Computed values

crystal, space group, system, theory, remark, result, measured
rhombohedral perovskite cesium germanium chloride, -, "ε = +1.5% along [1-100], all other strain components zero", PBE, without LO-TO splitting, highest optical phonon frequency at Γ 231 1/cm, "unstrained CsGeCl3 (R3m): highest zone-centre phonon 237 cm⁻¹ (powder, unpolarised Raman)"
Pt1 S1 Se3 V1, No. 156, "-4.5% biaxial strain in (0001), no Poisson relaxation", PBE+D3(BJ), -, magnetization M 0.2 μB/atom, -